Relaxed structures from a DFT study of Bi on Si's site in ZrSiO4 (I41/amd)

They can include metastable forms and reference structures, such as a clean host or a free molecule. Learned potentials proposed many of the starting structures, and made any amorphous part.

A periodic cell (BiO168Si41Zr42, atomic moments summing to 0.9 μB), relaxed in r2SCAN:
252
Lattice="-13.2452 0 5.988 -6.6226 -13.2452 0 3.3113 3.3113 14.9701" pbc="T T T"
O -4.528 -8.277 0.309
Si -3.3 -4.968 0.746
O -6.599 -10.377 0.98
O -3.306 -6.185 1.821
O -3.286 -3.74 1.814
O -9.834 -12.78 1.871
Bi -6.992 -11.953 2.242
Si -6.615 -4.976 2.241
Zr -3.301 -1.655 2.246
O -1.184 -1.564 2.618
O -7.843 -8.329 2.699
O -5.409 -8.294 2.663
O -5.384 -1.642 2.674
O -12.06 -11.589 3.325
O -7.834 -4.964 3.313
O -5.392 -4.957 3.31
O -5.418 -11.556 3.505
Zr -9.922 -4.97 3.733
Zr -3.309 -4.967 3.74
Si -6.611 -1.649 3.741
O -8.041 -11.078 3.753
Si -6.61 -8.278 3.759
Zr -10.041 -11.562 3.872
O -9.887 -2.882 4.132
O -10.068 -9.471 4.204
O -3.319 -7.053 4.166
O -9.922 -7.048 4.178
O -3.278 -2.859 4.159
O -3.299 -0.424 4.185
O -13.247 -9.514 4.816
O -13.242 -7.084 4.812
O -6.627 -7.027 4.8
O -6.611 -2.869 4.809
O -6.617 -0.43 4.814
O -0.048 -0.393 4.778
O -6.526 -9.424 4.914
Zr -13.237 -5.023 5.227
Zr -6.621 -4.956 5.232
Si -9.905 -1.675 5.216
Si -3.303 -1.651 5.249
Zr -13.29 -11.596 5.257
Si -9.957 -8.255 5.263
Zr -6.627 -11.518 5.362
O -17.721 -11.491 5.564
O -15.332 -11.598 5.681
O -11.205 -11.592 5.721
O -11.15 -4.969 5.661
O -8.71 -4.956 5.662
O -4.526 -4.952 5.656
O -2.087 -4.958 5.657
O -8.756 -11.651 5.828
O -15.338 -8.289 6.311
O -8.722 -8.292 6.318
O -11.165 -8.243 6.345
O -4.516 -8.249 6.335
O -11.12 -1.789 6.275
O -4.53 -1.656 6.311
O -8.697 -1.643 6.299
O -2.091 -1.646 6.329
Zr -13.211 -1.767 6.612
O -19.365 -13.008 6.727
Si -16.582 -11.577 6.724
Zr -13.254 -8.299 6.749
Zr -6.619 -8.244 6.749
Si -9.929 -4.965 6.735
Si -3.307 -4.959 6.729
Zr -6.618 -1.654 6.739
Si -10.001 -11.602 6.824
O -13.264 -10.377 7.178
O -6.637 -10.35 7.217
O -13.247 -6.218 7.164
O -6.624 -6.17 7.156
O -13.237 -3.794 7.151
O -6.624 -3.737 7.159
O -6.636 0.431 7.177
O -0.001 0.437 7.191
O -16.59 -10.374 7.814
O -9.928 -6.184 7.81
O -3.302 -6.179 7.798
O -9.92 -3.752 7.815
O -3.311 -3.742 7.804
O -9.999 0.435 7.78
O -10 -10.366 7.866
O -3.403 0.425 7.884
Zr -16.57 -8.286 8.232
Zr -3.309 -8.275 8.223
Si -13.239 -5.001 8.235
Si -6.622 -4.955 8.232
Zr -9.933 -1.655 8.22
Si -13.272 -11.597 8.252
Zr -9.943 -8.272 8.253
Zr -3.317 -1.658 8.252
Si -0.019 1.654 8.264
O -12.011 -1.66 8.649
O -14.476 -8.286 8.665
O -12.035 -8.283 8.674
O -7.848 -8.265 8.666
O -5.406 -8.264 8.663
O -7.848 -1.656 8.658
O -5.409 -1.665 8.663
O -1.22 -1.654 8.659
O -14.495 -11.598 9.312
O -12.056 -11.588 9.332
O -14.46 -4.974 9.303
O -12.021 -4.979 9.306
O -7.837 -4.965 9.307
O -5.4 -4.964 9.297
O -1.242 1.645 9.325
O 1.212 1.653 9.309
Si -13.257 -8.282 9.738
Si -6.626 -8.275 9.734
Zr -9.925 -4.961 9.728
Zr -3.305 -4.962 9.711
Si -6.631 -1.659 9.733
Si 0.002 -1.657 9.728
Si -13.231 -1.643 9.718
Zr -16.607 -11.586 9.755
Zr -3.339 1.655 9.771
O -3.312 -7.056 10.127
O -9.934 -0.435 10.148
O -16.564 -9.493 10.166
O -9.929 -9.494 10.179
O -9.931 -7.053 10.163
O -9.935 -2.875 10.154
O -3.309 -2.872 10.151
O -3.31 -0.439 10.181
O -13.253 -9.497 10.813
O -6.626 -9.5 10.801
O -13.251 -7.057 10.805
O -6.627 -7.059 10.81
O -13.259 -2.859 10.787
O -6.63 -2.879 10.804
O -6.627 -0.442 10.807
O -0.005 -0.442 10.804
Si -16.557 -8.27 11.231
Si -9.927 -8.27 11.239
Si -3.321 -8.281 11.184
Zr -13.24 -4.966 11.223
Zr -6.616 -4.969 11.226
Si -9.936 -1.651 11.222
Si -3.309 -1.664 11.239
Zr -0.008 1.648 11.225
Zr -6.639 1.651 11.229
O -11.15 -4.964 11.649
O -4.526 -4.942 11.625
O -2.084 -4.939 11.621
O -17.774 -11.583 11.723
O -15.333 -11.595 11.658
O -8.708 -4.972 11.652
O -4.537 1.654 11.669
O -2.096 1.653 11.668
O -15.332 -8.274 12.297
O -11.147 -8.27 12.308
O -8.706 -8.272 12.312
O -4.536 -8.264 12.261
O -8.72 -1.657 12.299
O -4.531 -1.668 12.306
O -2.088 -1.669 12.308
O -11.164 -1.641 12.287
Zr -13.243 -8.279 12.724
Zr -6.614 -8.285 12.725
Si -9.929 -4.971 12.72
Si -3.303 -4.94 12.692
Zr -6.623 -1.664 12.723
Zr 0.003 -1.661 12.722
Zr -13.251 -1.645 12.723
Si -9.91 1.654 12.745
Si -3.313 1.652 12.738
O -6.611 -10.374 13.135
O -13.237 -6.18 13.14
O -6.617 -3.759 13.145
O -13.239 -3.739 13.137
O -6.618 0.429 13.149
O -13.238 -10.372 13.15
O -6.604 -6.201 13.161
O 0.002 0.432 13.152
O -3.299 -6.18 13.719
O -16.529 -10.371 13.81
O -9.929 -10.371 13.806
O -9.926 -6.19 13.794
O -9.933 -3.75 13.788
O -3.307 -3.744 13.789
O -9.908 0.43 13.812
O -3.304 0.432 13.807
Zr -3.251 -8.277 14.096
Zr -9.932 -8.279 14.225
Si -13.237 -4.96 14.211
Si -6.614 -4.973 14.225
Zr -9.932 -1.667 14.218
Zr -3.307 -1.668 14.23
Si -6.61 1.651 14.217
Si 0.011 1.659 14.214
O -14.462 -8.276 14.637
O -12.021 -8.281 14.642
O -12.026 -1.658 14.641
O -7.838 -1.678 14.64
O -5.399 -1.667 14.642
O -1.21 -1.651 14.648
O -7.826 -8.298 14.662
O -5.362 -8.329 14.678
O -14.459 -4.96 15.277
O -12.018 -4.962 15.284
O -7.838 -4.971 15.292
O -5.398 -4.967 15.299
O -7.828 1.65 15.286
O -5.39 1.649 15.29
O -1.197 1.682 15.302
O 1.238 1.662 15.276
Si -13.244 -8.281 15.709
Si -6.609 -8.27 15.731
Zr -9.927 -4.971 15.712
Zr -3.308 -5.008 15.693
Si -6.618 -1.671 15.713
Zr -9.928 1.635 15.699
Zr -3.302 1.65 15.72
O -16.569 -9.513 16.128
O -9.933 -9.5 16.145
O -9.939 -7.064 16.14
O -9.932 -2.893 16.132
O -3.31 -2.885 16.144
O -9.927 -0.464 16.129
O -3.3 -0.438 16.145
O -13.242 -9.503 16.778
O -13.241 -7.059 16.776
O -6.621 -7.049 16.798
O -13.239 -2.877 16.786
O -6.613 -2.886 16.791
O -6.619 -0.448 16.778
Si -9.954 -8.28 17.212
Zr -13.238 -4.965 17.202
Zr -6.619 -4.973 17.229
Si -9.929 -1.678 17.207
Zr -6.611 1.648 17.198
O -11.149 -4.978 17.633
O -8.717 -4.969 17.631
O -11.164 1.563 17.579
O -8.706 1.59 17.591
O -4.513 1.663 17.633
O -15.329 -8.276 18.224
O -11.17 -8.282 18.284
O -11.148 -1.683 18.28
O -8.707 -1.685 18.278
Si -9.943 1.587 18.635
Zr -13.237 -8.27 18.693
Si -9.932 -4.989 18.706
O -13.222 -6.172 19.108
O -13.239 -3.742 19.133
O -6.636 2.87 19.13
O -9.991 2.837 19.623
O -9.928 0.38 19.733
Si -13.24 -4.968 20.199
O -12.014 -1.664 20.631

A periodic cell (BiO168Si41Zr42, charge +1), relaxed in r2SCAN with forces of up to 0.22 eV/Å left:
252
Lattice="-13.2452 0 5.988 -6.6226 -13.2452 0 3.3113 3.3113 14.9701" pbc="T T T"
O -4.532 -8.262 0.311
Si -3.301 -4.966 0.748
O -6.428 -12.981 0.772
O -6.6 -10.319 0.929
O -3.311 -6.185 1.822
O -3.285 -3.739 1.819
O -9.775 -12.776 1.855
Bi -6.826 -11.78 2.24
Si -6.616 -4.949 2.248
Zr -3.3 -1.654 2.248
O -1.182 -1.507 2.639
O -7.837 -8.347 2.68
O -5.411 -8.301 2.664
O -5.383 -1.633 2.675
O -12.077 -11.605 3.308
O -7.836 -4.956 3.318
O -5.393 -4.949 3.313
O -8.016 -11.374 3.72
Zr -9.926 -4.968 3.738
Zr -3.309 -4.968 3.743
Si -6.612 -1.648 3.742
Zr -10.091 -11.578 3.836
Si -6.617 -8.287 3.757
O -10.005 -9.495 4.198
O -9.92 -7.059 4.17
O -3.325 -7.057 4.163
O -9.902 -2.88 4.15
O -3.269 -2.856 4.154
O -3.333 -0.421 4.184
O -13.249 -9.526 4.814
O -13.246 -7.093 4.81
O -6.628 -7.043 4.801
O -6.614 -2.868 4.81
O -6.623 -0.43 4.817
O -0.004 -0.397 4.807
O -6.587 -9.468 4.881
Zr -13.242 -5.034 5.223
Zr -6.623 -4.957 5.233
Si -9.917 -1.664 5.225
Si -3.304 -1.65 5.246
Zr -13.301 -11.602 5.263
Si -9.947 -8.267 5.256
Zr -6.604 -11.553 5.419
O -17.772 -11.554 5.596
O -15.353 -11.6 5.684
O -11.202 -11.588 5.708
O -11.157 -4.973 5.664
O -8.716 -4.962 5.662
O -2.09 -4.957 5.654
O -4.529 -4.948 5.654
O -8.742 -11.596 5.803
O -15.341 -8.296 6.31
O -11.163 -8.259 6.33
O -8.723 -8.286 6.322
O -4.528 -8.269 6.319
O -11.145 -1.724 6.283
O -4.528 -1.665 6.311
O -8.708 -1.635 6.31
O -2.088 -1.632 6.322
Si -16.598 -11.583 6.727
Zr -13.25 -8.308 6.744
Zr -6.628 -8.248 6.749
Si -9.935 -4.966 6.736
Si -3.309 -4.955 6.726
Zr -13.226 -1.818 6.653
Zr -6.616 -1.659 6.739
Si -9.991 -11.585 6.805
O -13.259 -10.384 7.173
O -6.617 -10.355 7.231
O -13.246 -6.229 7.16
O -6.625 -6.173 7.152
O -13.253 -3.808 7.172
O -6.631 -3.741 7.155
O -6.63 0.428 7.172
O 0.011 0.435 7.214
O -16.602 -10.375 7.813
O -9.933 -6.182 7.811
O -3.31 -6.177 7.79
O -9.934 -3.745 7.809
O -3.308 -3.738 7.801
O -10.024 0.442 7.801
O -9.998 -10.36 7.861
O -3.379 0.437 7.861
Si -13.245 -11.601 8.246
Zr -16.564 -8.28 8.23
Zr -3.311 -8.272 8.212
Si -13.243 -5.027 8.244
Si -6.626 -4.958 8.229
Zr -9.926 -1.657 8.225
Zr -3.314 -1.649 8.248
Zr -9.942 -8.27 8.252
Si -0.002 1.655 8.288
O -12.02 -1.641 8.643
O -14.475 -8.292 8.663
O -12.035 -8.287 8.668
O -7.847 -8.267 8.664
O -5.406 -8.263 8.66
O -7.845 -1.651 8.658
O -5.407 -1.659 8.659
O -1.216 -1.654 8.659
O -14.469 -11.601 9.306
O -12.038 -11.591 9.329
O -14.464 -4.997 9.307
O -12.023 -4.99 9.308
O -7.843 -4.963 9.303
O -5.404 -4.962 9.293
O -1.23 1.651 9.335
O 1.227 1.654 9.329
O -18.61 -11.556 9.545
Si -13.255 -8.287 9.736
Si -6.626 -8.274 9.733
Zr -9.928 -4.963 9.73
Zr -3.308 -4.951 9.704
Si -6.625 -1.654 9.732
Si 0.005 -1.657 9.731
Si -13.228 -1.633 9.732
Zr -16.519 -11.588 9.767
Zr -9.945 -11.582 9.766
O -3.316 -7.048 10.113
O -3.31 -2.861 10.147
O -16.551 -9.498 10.162
O -9.928 -9.49 10.178
O -9.935 -7.052 10.162
O -9.938 -2.871 10.15
O -9.921 -0.433 10.155
O -3.305 -0.427 10.173
O -13.251 -9.503 10.811
O -6.626 -9.497 10.805
O -13.251 -7.063 10.804
O -6.631 -7.056 10.807
O -13.263 -2.862 10.782
O -6.627 -2.874 10.802
O -6.622 -0.436 10.805
O 0.003 -0.44 10.807
Si -16.559 -8.273 11.227
Si -9.932 -8.267 11.239
Si -3.325 -8.272 11.164
Zr -13.242 -4.971 11.225
Zr -6.62 -4.963 11.221
Si -9.932 -1.654 11.227
Si -3.307 -1.652 11.232
Zr 0.006 1.65 11.239
Zr -6.607 1.651 11.238
O -11.152 -4.962 11.65
O -8.711 -4.967 11.649
O -4.53 -4.927 11.619
O -2.086 -4.924 11.616
O -17.75 -11.588 11.728
O -15.313 -11.596 11.663
O -4.522 1.659 11.668
O -2.082 1.666 11.67
O -4.542 -8.258 12.242
O -15.336 -8.272 12.294
O -11.151 -8.27 12.31
O -8.712 -8.268 12.314
O -8.715 -1.658 12.302
O -4.527 -1.65 12.303
O -2.087 -1.656 12.304
O -11.158 -1.647 12.293
Zr -13.246 -8.279 12.724
Zr -6.634 -8.278 12.718
Si -9.93 -4.968 12.72
Si -3.306 -4.918 12.682
Zr -13.245 -1.661 12.733
Zr -6.62 -1.661 12.724
Zr 0.003 -1.661 12.723
Si -3.3 1.666 12.737
Si -9.889 1.652 12.756
O -6.593 -10.37 13.148
O -13.239 -6.182 13.137
O -6.619 -3.753 13.143
O -13.24 -3.743 13.136
O -6.606 0.432 13.15
O -13.228 -10.372 13.151
O -6.611 -6.194 13.155
O -0.006 0.434 13.156
O -3.302 -6.156 13.712
O -16.514 -10.369 13.812
O -9.925 -10.361 13.807
O -9.926 -6.187 13.795
O -9.93 -3.75 13.792
O -3.307 -3.721 13.782
O -9.895 0.427 13.818
O -3.294 0.447 13.807
Zr -3.292 -8.253 14.042
Zr -9.938 -8.273 14.225
Si -13.239 -4.964 14.21
Si -6.618 -4.967 14.221
Zr -9.926 -1.668 14.222
Zr -3.305 -1.636 14.221
Si -6.604 1.652 14.22
Si 0.014 1.657 14.222
O -14.466 -8.275 14.635
O -12.026 -8.278 14.642
O -12.022 -1.663 14.644
O -7.833 -1.673 14.644
O -5.392 -1.657 14.645
O -7.831 -8.302 14.67
O -5.369 -8.282 14.651
O -1.212 -1.648 14.651
O -14.46 -4.962 15.276
O -12.021 -4.964 15.284
O -7.836 -4.973 15.296
O -5.397 -4.953 15.291
O 1.243 1.625 15.282
O -7.821 1.651 15.29
O -5.385 1.651 15.293
O -1.194 1.695 15.311
Si -13.25 -8.279 15.709
Si -6.601 -8.265 15.72
Zr -9.932 -4.971 15.711
Zr -3.309 -4.916 15.681
Si -6.613 -1.664 15.716
Zr -9.916 1.633 15.709
Zr -3.303 1.663 15.721
O -16.566 -9.51 16.121
O -9.957 -9.499 16.143
O -9.952 -7.061 16.141
O -9.929 -2.895 16.138
O -3.311 -2.858 16.149
O -9.925 -0.465 16.136
O -3.298 -0.42 16.146
O -13.247 -9.501 16.78
O -13.246 -7.058 16.779
O -6.605 -7.057 16.806
O -13.24 -2.876 16.789
O -6.606 -2.883 16.792
O -6.614 -0.445 16.786
Si -9.983 -8.279 17.206
Zr -13.241 -4.964 17.203
Zr -6.623 -4.964 17.224
Si -9.928 -1.679 17.211
Zr -6.607 1.648 17.201
O -11.152 -4.985 17.635
O -8.713 -4.985 17.637
O -11.147 1.581 17.608
O -8.698 1.588 17.599
O -4.515 1.662 17.636
O -15.339 -8.261 18.213
O -11.184 -8.279 18.292
O -11.146 -1.685 18.285
O -8.708 -1.691 18.283
Zr -13.252 -8.277 18.693
Si -9.935 -4.999 18.705
Si -9.921 1.594 18.658
O -13.246 -6.184 19.122
O -13.238 -3.746 19.133
O -6.631 2.871 19.127
O -9.933 2.85 19.65
O -9.919 0.383 19.752
Si -13.244 -4.968 20.2
O -12.015 -1.666 20.633

A periodic cell (BiO168Si41Zr42, charge +1), relaxed in r2SCAN with forces of up to 0.14 eV/Å left:
252
Lattice="-13.2452 0 5.988 -6.6226 -13.2452 0 3.3113 3.3113 14.9701" pbc="T T T"
O -4.54 -8.247 0.309
Si -3.31 -4.965 0.748
O -6.755 -10.21 0.789
O -6.681 -12.888 0.899
O -9.897 -12.8 1.827
O -3.325 -6.19 1.819
O -3.303 -3.747 1.824
Bi -6.484 -11.469 2.24
Zr -3.3 -1.651 2.248
Si -6.618 -4.914 2.256
O -5.425 -8.384 2.646
O -7.839 -8.308 2.655
O -5.389 -1.637 2.678
O -1.208 -1.626 2.667
O -12.05 -11.581 3.32
O -7.837 -4.947 3.322
O -5.398 -4.943 3.32
O -7.912 -11.617 3.586
Si -6.63 -8.296 3.744
Zr -9.931 -4.966 3.745
Zr -3.308 -4.962 3.743
Si -6.611 -1.646 3.749
Zr -10.002 -11.588 3.788
O -9.949 -9.499 4.174
O -9.923 -7.061 4.166
O -3.339 -7.069 4.157
O -9.92 -2.873 4.168
O -3.297 -2.869 4.167
O -3.323 -0.431 4.18
O -13.252 -9.509 4.817
O -6.622 -9.523 4.819
O -13.247 -7.078 4.817
O -6.611 -7.065 4.797
O -6.614 -2.868 4.817
O -6.623 -0.428 4.822
O -0.019 -0.45 4.869
Si -9.935 -8.277 5.243
Zr -13.242 -5.003 5.236
Zr -6.623 -4.96 5.235
Si -9.929 -1.654 5.239
Si -3.308 -1.655 5.247
Zr -13.27 -11.592 5.253
Zr -6.64 -11.611 5.424
O -17.818 -11.589 5.668
O -15.359 -11.577 5.686
O -11.182 -11.584 5.685
O -11.154 -4.972 5.665
O -8.714 -4.966 5.664
O -4.532 -4.961 5.656
O -2.091 -4.964 5.654
O -8.742 -11.587 5.751
O -15.35 -8.308 6.32
O -11.154 -8.274 6.316
O -8.712 -8.283 6.312
O -4.533 -8.292 6.313
O -11.151 -1.67 6.309
O -4.53 -1.656 6.316
O -2.091 -1.655 6.323
O -8.714 -1.64 6.318
Si -16.589 -11.595 6.739
Zr -13.245 -8.289 6.737
Zr -6.625 -8.267 6.741
Si -9.934 -4.965 6.737
Si -3.31 -4.961 6.726
Zr -13.239 -1.734 6.695
Zr -6.619 -1.659 6.74
Si -9.977 -11.583 6.779
O -6.628 -6.186 7.148
O -13.233 -10.373 7.166
O -6.631 -10.365 7.218
O -13.25 -6.209 7.162
O -13.237 -3.776 7.17
O -6.63 -3.748 7.152
O -6.611 0.435 7.167
O -0.006 0.429 7.23
O -16.675 -10.39 7.835
O -9.964 -10.359 7.841
O -9.933 -6.183 7.81
O -3.311 -6.181 7.792
O -9.941 -3.742 7.808
O -3.311 -3.742 7.8
O -9.979 0.442 7.828
O -3.343 0.44 7.84
Si -13.198 -11.592 8.233
Zr -16.557 -8.275 8.232
Zr -9.937 -8.27 8.241
Zr -3.307 -8.273 8.219
Si -13.245 -4.996 8.239
Si -6.63 -4.967 8.224
Zr -9.928 -1.657 8.24
Zr -3.309 -1.646 8.239
Si 0.012 1.659 8.291
O -14.474 -8.3 8.661
O -12.032 -8.282 8.66
O -7.843 -8.268 8.655
O -5.404 -8.272 8.655
O -5.403 -1.653 8.658
O -1.213 -1.663 8.662
O -12.031 -1.582 8.66
O -7.841 -1.648 8.658
O -14.417 -11.584 9.302
O -11.999 -11.588 9.32
O -14.467 -4.986 9.303
O -12.025 -4.985 9.307
O -7.847 -4.963 9.298
O -5.407 -4.967 9.287
O -1.214 1.659 9.341
O 1.248 1.662 9.324
O -18.488 -11.709 9.701
Si -13.25 -8.287 9.733
Si -6.624 -8.274 9.728
Zr -9.935 -4.964 9.731
Zr -3.311 -4.943 9.699
Si 0.007 -1.655 9.733
Si -13.245 -1.643 9.745
Si -6.62 -1.647 9.731
Zr -16.407 -11.596 9.812
Zr -9.917 -11.578 9.751
O -3.309 -7.04 10.123
O -3.31 -2.853 10.14
O -16.529 -9.507 10.17
O -9.928 -9.487 10.167
O -9.938 -7.051 10.156
O -9.947 -2.869 10.155
O -9.876 -0.436 10.178
O -3.3 -0.418 10.161
O -13.242 -9.505 10.808
O -6.629 -9.495 10.801
O -13.253 -7.065 10.8
O -6.63 -7.053 10.797
O -13.234 -2.883 10.791
O -6.626 -2.866 10.8
O -6.617 -0.426 10.804
O 0.008 -0.435 10.805
Si -16.557 -8.278 11.23
Si -9.939 -8.266 11.232
Si -3.314 -8.269 11.168
Zr -13.242 -4.975 11.223
Zr -6.627 -4.958 11.212
Si -9.922 -1.66 11.241
Si -3.304 -1.641 11.223
Zr -6.565 1.657 11.248
Zr 0.017 1.655 11.242
O -8.716 -4.961 11.646
O -4.536 -4.9 11.602
O -2.085 -4.901 11.604
O -15.285 -11.594 11.684
O -11.153 -4.965 11.651
O -4.505 1.673 11.666
O -2.072 1.673 11.667
O -17.749 -11.593 11.787
O -4.543 -8.278 12.232
O -15.335 -8.266 12.299
O -11.156 -8.269 12.304
O -8.719 -8.263 12.306
O -8.704 -1.67 12.313
O -11.145 -1.645 12.31
O -4.523 -1.633 12.296
O -2.085 -1.639 12.297
Zr -13.243 -8.276 12.726
Zr -6.647 -8.273 12.713
Si -9.932 -4.964 12.721
Si -3.311 -4.905 12.661
Zr -13.24 -1.677 12.737
Zr -6.616 -1.655 12.726
Zr 0.007 -1.657 12.723
Si -3.285 1.683 12.736
Si -9.871 1.65 12.78
O -6.609 -10.371 13.145
O -13.237 -6.189 13.141
O -6.614 -6.18 13.138
O -13.238 -3.752 13.14
O -6.632 -3.741 13.135
O -13.216 -10.368 13.157
O -6.589 0.438 13.157
O 0.005 0.434 13.151
O -3.309 -6.157 13.661
O -16.484 -10.367 13.829
O -9.917 -10.347 13.807
O -9.93 -6.183 13.795
O -9.929 -3.749 13.797
O -3.309 -3.698 13.761
O -9.86 0.426 13.839
O -3.293 0.462 13.802
Zr -3.344 -8.29 14.039
Zr -9.939 -8.262 14.228
Si -13.237 -4.972 14.214
Si -6.627 -4.958 14.208
Zr -9.921 -1.667 14.234
Zr -3.303 -1.598 14.207
Si -6.593 1.658 14.23
Si 0.01 1.656 14.22
O -14.462 -8.274 14.642
O -12.024 -8.272 14.649
O -5.422 -8.292 14.59
O -5.386 -1.653 14.648
O -1.218 -1.646 14.645
O -7.851 -8.268 14.66
O -12.017 -1.663 14.65
O -7.825 -1.664 14.65
O -14.46 -4.966 15.277
O -12.022 -4.967 15.29
O -7.837 -4.979 15.293
O -5.402 -4.912 15.271
O 1.231 1.631 15.287
O -7.807 1.656 15.304
O -5.375 1.661 15.302
O -1.205 1.673 15.298
Zr -3.318 -4.818 15.638
Si -13.245 -8.276 15.717
Si -6.611 -8.28 15.708
Zr -9.932 -4.968 15.715
Si -6.607 -1.657 15.721
Zr -9.9 1.639 15.726
Zr -3.294 1.684 15.73
O -16.553 -9.503 16.121
O -9.948 -7.05 16.149
O -9.925 -2.889 16.145
O -3.301 -2.82 16.15
O -9.924 -0.456 16.15
O -3.304 -0.397 16.147
O -9.945 -9.486 16.153
O -13.24 -9.494 16.793
O -13.247 -7.057 16.79
O -6.557 -7.065 16.791
O -13.237 -2.873 16.794
O -6.607 -2.876 16.795
O -6.607 -0.439 16.795
Si -9.958 -8.267 17.219
Zr -13.241 -4.961 17.204
Zr -6.623 -4.964 17.211
Si -9.927 -1.673 17.22
Zr -6.6 1.654 17.215
O -11.152 -4.974 17.639
O -8.71 -4.98 17.642
O -11.139 1.607 17.622
O -8.695 1.61 17.618
O -4.518 1.669 17.648
O -15.339 -8.278 18.232
O -11.171 -8.273 18.299
O -11.146 -1.674 18.293
O -8.707 -1.678 18.291
Zr -13.25 -8.275 18.705
Si -9.934 -4.982 18.709
Si -9.918 1.603 18.682
O -13.265 -6.188 19.132
O -13.233 -3.746 19.134
O -6.629 2.882 19.141
O -9.925 2.848 19.697
O -9.918 0.399 19.775
Si -13.248 -4.967 20.202
O -12.021 -1.663 20.638

A periodic cell (BiO64Si15Zr16, charge -1), relaxed in r2SCAN with forces of up to 0.35 eV/Å left:
96
Lattice="6.6226 -6.6226 5.988 6.6226 6.6226 5.988 -6.6226 -6.6226 5.988" pbc="T T T"
O 0.33 0.299 0.847
O -1.204 -1.501 2.644
O 1.227 -1.657 2.668
Si 0.008 -1.625 3.729
Zr 3.167 1.656 3.727
O 3.349 -2.875 4.181
O 3.301 -0.435 4.154
O -0.038 -2.872 4.773
O 0.028 -0.445 4.845
Zr -0.024 -4.966 5.215
Si 3.325 -1.647 5.231
O -4.463 -4.954 5.549
O -2.083 -4.966 5.67
O 2.084 -4.966 5.654
O 4.564 -4.974 5.686
O 2.135 1.658 5.688
O 4.557 1.655 5.672
O 2.105 -1.683 6.298
O 4.541 -1.632 6.303
Zr 6.65 -1.663 6.649
Zr 6.656 4.966 6.643
Si -3.338 -4.966 6.712
Si 3.302 -4.966 6.702
Zr 0.003 -1.652 6.705
Si 3.346 1.657 6.744
O 6.901 -3.626 6.856
O -0.048 -6.179 7.123
O -0.048 -3.753 7.122
O 6.644 0.443 7.159
O 6.645 2.865 7.157
O -3.381 -6.193 7.767
O 3.308 -6.171 7.794
O 3.317 -3.76 7.79
O -3.382 -3.742 7.772
O 3.345 0.434 7.81
O 3.347 2.881 7.809
Zr -3.334 -8.284 8.214
Zr 3.31 -8.282 8.221
Si -0.143 -4.966 8.199
Bi 6.067 -5.001 8.187
Zr 3.306 -1.649 8.217
Si 6.639 1.655 8.235
O -1.232 -8.223 8.598
O 1.226 -8.17 8.616
O 1.223 -1.764 8.611
O 5.413 -1.802 8.641
O -1.236 -1.713 8.595
O 7.844 -1.658 8.653
O -1.354 -4.968 9.259
O 1.053 -4.966 9.296
O 5.398 1.656 9.285
O 7.814 1.658 9.349
O 7.74 -4.966 9.458
Si -0.01 -8.222 9.661
Zr 3.095 -4.962 9.692
Si -0.013 -1.716 9.655
Si 6.63 -1.685 9.72
Zr 3.323 1.659 9.72
Zr 9.918 1.655 9.744
O 3.353 -9.479 10.131
O 3.24 -7.059 10.111
O 4.979 -4.931 10.146
O 3.224 -2.863 10.103
O 9.922 -2.876 10.144
O 3.347 -0.447 10.136
O 9.967 -0.437 10.168
O -0.014 -9.471 10.657
O -0.02 -0.467 10.65
O -0.019 -7.025 10.766
O -0.02 -2.91 10.762
O 6.663 -2.86 10.841
O 6.59 -0.435 10.76
Zr 0.092 -11.592 11.116
Si 3.315 -8.25 11.198
Zr -0.046 -4.968 11.235
Si 3.315 -1.68 11.197
Si 9.947 -1.663 11.219
Zr 6.617 -4.964 11.385
O 2.233 -4.965 11.639
O 2.102 -8.229 12.264
O 4.527 -8.221 12.274
O 2.107 -1.717 12.266
O 4.531 -1.714 12.269
O 11.164 -1.673 12.291
O 8.732 -1.626 12.291
O 4.857 -4.984 12.476
Zr 6.628 -1.654 12.694
Si 3.331 -4.97 12.85
O 6.851 -6.246 13.227
O 6.84 -3.688 13.229
O 3.109 -6.201 13.891
O 3.123 -3.736 13.891
Zr 3.287 -8.275 14.205
Si 6.617 -4.969 14.201
O 5.39 -4.97 15.26
O 7.858 -4.965 15.282
